Calculated properties

TiMn12 [C2/m], neutral Mn vacancy (14-fold site), 26-atom cell by LDA → near-Fermi-level density of states (DOS, window half-width ≈ 0.4 eV) 1.368 states/eV per atom, spin polarization near E_F -0.27 %, total magnetization of the cell 0.846 μB, max. atomic spin moment m_s 1.513 μB
monoclinic NbTe4Zr [#12], two-dimensional (2D) nanosheet, 1L by v2-sregTM → near-Fermi-level density of states (DOS, window half-width ≈ 0.2 eV) 0.572 states/eV per atom
rhombohedral CoPt3Se8 [#166], two-dimensional (2D) nanosheet, 2-layer slab by SG4 → near-Fermi-level density of states (DOS, window half-width ≈ 0.2 eV) 0.527 states/eV per atom
benitoite-type BaO9Si4, Pb on the Si site (4-fold site), substituted fraction x = 1/8 by HSE06 → calculated largest E_g near the Fermi energy 4.068 eV, calculated HOMO-LUMO energy gap ΔE_HL 4.068 eV
Y2CoAg [P4/mmm], (110) surface, 9.5 Å film by r2SCAN (remark: doubtful: it includes the strain energy of another functional's geometry) → γ_surf 1.18 J/m2
AgZnAsO4 [I-4], (100) surface, 7.5 Å film by MACE-MPA-0+D3(BJ) (machine-learned potential) → γ_surf 0.82 J/m2
orthorhombic AlIn3Sb4 [#38], neutral Al on the In site (site 2 of 2), 32-atom supercell, referenced to the pure elements by r2SCAN+D3(BJ)-ATM → formation energy E_f 0.00 eV
orthorhombic Cl4Fe [#65], neutral Fe self-interstitial, 30-atom simulation cell by optB88-vdW (remark: doubtful: the moment doesn't fit the electron count, so bands are partly filled on this k-mesh) → total magnetization of the cell 4.756 μB, max. atomic spin moment m_s 3.768 μB
trigonal AlAsInSb [#156] by CHGNet 0.3.0 (machine-learned potential) → V/N 29.4 A^3/atom
tetragonal Au7GaSb2Sn2 [#139], neutral Ga on the Sb site, 24-atom simulation cell by PBEsol → near-Fermi-level density of states (DOS, window half-width ≈ 0.4 eV) 0.432 states/eV per atom
orthorhombic AgBiIn [#71] by PBEsol → near-Fermi-level density of states (DOS, window half-width ≈ 0.2 eV) 0.408 states/eV per atom
monoclinic CuGeP3Si [#8] by r2SCAN → near-Fermi-level density of states (DOS, window half-width ≈ 0.2 eV) 0.046 states/eV per atom
trigonal Ni3Zn2Zr [#164], (10-10)-oriented surface, 10.8 Å thick layer by HSEsol → near-Fermi-level density of states (DOS, window half-width ≈ 0.2 eV) 0.429 states/eV per atom
monoclinic As2Fr2Ge [#15] by PBEsol → lattice constant a 10.13 Å, unit-cell parameter b 14.71 Å, c-axis lattice parameter 6.613 Å
monoclinic Hf2N4ScZr [#10], S on the N site (next to 3 Hf, 1 Sc and 2 Zr), substituted fraction x = 1/16 by r2SCAN → lattice constant a 5.601 Å, unit-cell parameter b 3.240 Å, c-axis lattice parameter 5.610 Å, average nearest-neighbor distance at the 6-coordinate dopant site 2.460 Å, change in average atomic volume 3.166 %
orthorhombic AuCu2Zn [#25], In on the Zn site, substituted fraction x = 1/8 by r2SCAN → near-Fermi-level density of states (DOS, window half-width ≈ 0.4 eV) 0.281 states/eV per atom
tetragonal GeLa5Se4 [#87], neutral La monovacancy (next to 1 Ge and 5 Se), 30-atom supercell, referenced to the pure elements by rev-vdW-DF2 (remark: doubtful: it includes the strain energy of another functional's geometry) → formation energy E_f 2.79 eV
Sr3AuIn3Ge2 [P-62m], (10-10) surface, 19.6 Å film by PBEsol → γ_surf 0.80 J/m2
HP2-SiS2 [P21/c] by BEEF-vdW (remark: doubtful: it includes the strain energy of another functional's geometry) → ΔH_f -0.71 eV/atom [measured: SiS2 (Ibam): formation enthalpy -250 kJ/mol, or -0.88 eV/atom (298 K, thermochemical tables)]
tetragonal Pt12ScSn3 [#123], neutral H interstitial, 32-atom supercell, referenced to the pure elements by HSE06 (remark: doubtful: it includes the strain energy of another functional's geometry) → formation energy E_f 0.32 eV
InGa3N2As2 [Cm], (010) surface, 3.6 Å film by PBEsol → conduction band minimum below the vacuum level 3.53 eV
tetragonal Hg3Se4Zn [#121], (100)-oriented surface, 15.0 Å thick layer by LDA → conduction band minimum below the vacuum level 5.63 eV
EuFCl [P4/nmm], (100) surface, 8.0 Å film by HSEsol → net spin moment 2.33 μ_B/atom
orthorhombic CuSnZr [#62], (010)-oriented surface, 4.3 Å thick layer by r2SCAN → vacuum work function 4.23 eV